First-principles data

crystal  symmetry  functional  remark  calculated electronic band gap [eV]  measured
As7Be8MnNa7O32Si  C2  HSE06  -  5.19  -
FeGe16Si6O44(PO4)  P1  r2SCAN  -  3.06  -
CuNaO3Rb4  Immm  HSE06  -  2.48  -
O24PtSn8Sr7  P4/mmm  r²SCANh  -  2.13  -
MgCdBe2Te4  I-42m  HSE06  -  2.88  -
Ba5Ga2O5Pt2  P4/nmm  r2SCAN  -  0.00  -
Mg2ZnS3  Cc  HSE06  -  4.16  -
AgAlAs2Li4Se  Cccm  HSE06  -  2.09  -
BaHfN2  R-3m  r2SCAN  -  0.00  BaHfN2 (P4/nmm): band gap = 2.17 eV (polycrystal, optical absorption edge)
CdHoRbSe3  Cmcm  HSE06  4f levels left out  3.01  -
SrGeOSe2  P212121  r²SCAN+rVV10  -  2.94  band gap = 3.16 eV (orthorhombic)
AsBiO3  Pna21  HSE06  -  4.04  -
Pt2As3  R-3c  r2SCAN  -  0.00  -
Cu3S2  R3m  PBEsol  -  0.00  -
Ca8NiO72Sr16Ti23  P4/mmm  HSE06  -  2.30  -
MgTa2N4  P4122  HSEsol  -  1.94  -
CCuKO3  Ibca  HSE06  -  4.28  -
AgAlTeS  I212121  G0W0 with spin-orbit coupling  -  2.20  -
S3SeZn4  R3m  HSE06  -  2.64  -
As4SbSiTe3  P-3  DD-r²SCANH with spin-orbit coupling  -  1.16  -
Dy2O3 (dysprosia)  R-3m  HSE06  4f levels left out  4.91  Dy2O3 (Ia-3): band gap = 4.9 eV
CaAlTaO5  C2/c  HSE06  -  5.62  -
GaVO4  R-3  HSE06  -  4.43  -
LSO (lutetium oxyorthosilicate)  -  r2SCAN  -  5.02  optical gap = 6.6 eV (8 K)
AlClO3Sr2  P4/nmm  HSE06  -  5.36  -
Ga10Ge3Mg3P16  P-43n  HSE06  -  2.30  -
Sr3AsI3  I4132  HSE06  -  2.63  -
Ag11Ge6Hg6InS24  P1  r²SCANh  -  1.40  -
Na2Ge2O5 (sodium digermanate)  P21/c  HSE06  -  4.94  -
H2N4OSi4  Cmc21  HSE06  -  6.39  -
CGe3La5  P63/mcm  r2SCAN  -  0.00  -
smithsonite (zinc carbonate)  R-3c  DD-RSH-CAM with spin-orbit coupling  -  8.20  -